First-principles data

Compound, Symmetry, System, Functional, V/N [A^3/atom], experimental value
rock-salt strontia, "Fm-3m, #225", -, r²SCAN, 17.3, volume 17.18 Å³/atom (diffraction)
hexagonal Si1 Ta1, "P63/mmc, #194", -, optB86b-vdW, 15.9, -
orthorhombic silicon dioxide, "Cmcm, #63", -, LDA, 17.6, SiO2 (P3221): volume 12.56 Å³/atom (diffraction)
orthorhombic C1 Ge4 Si4 Ta1, "Imm2, #44", -, MACE-MPA-0 (machine-learned potential), 19.4, -
trigonal CuPtS2 (copper platinum sulfide), "P-3m1, #164", -, GGA-PBEsol, 15.5, -
rock-salt indium(III) nitride, -, -, LDA, 12.5, InN (P63mc): volume 15.39 Å³/atom (diffraction)
tetragonal Sr2RuSnO6 (strontium ruthenium tin oxide), "I4/m, #87", -, r²SCAN, 12.8, -
trigonal Ga1 In1 Se2 Te1, "P3m1, #156", -, r²SCAN+D3(BJ), 25.4, -
trigonal Al3 As2 N1, "P3m1, #156", -, PBE+D2, 18.2, -
rhombohedral AuAlSe2 (gold aluminum selenide), "R3m, #160", -, GGA-PBE, 27.0, -
B6N5P, P-6m2, -, r²SCAN+D3(BJ), 10.2, -
trigonal ordered W0.75Mo0.25S0.5Se1.5, "P3m1, #156", -, PBE+D3(BJ), 19.1, -
trigonal Pb2CaI6 (lead calcium iodide), "P3m1, #156", +1.5% biaxial strain parallel to (0001), PBE+D3(BJ), 41.7, -
orthorhombic Ga2AlP3 (gallium aluminum phosphide), "Imm2, #44", -, vdW-DF-C09, 20.8, -
hexagonal Fe2 Sb1 Te1, "P-6m2, #187", +1.6% strain applied along the [0001] axis, PET-OMat-S (machine-learned potential), 18.5, -
hexagonal InGa2N3 (indium gallium nitride), "P63mc, #186", -, SevenNet-l3i5+D3(BJ) (machine-learned potential), 12.9, -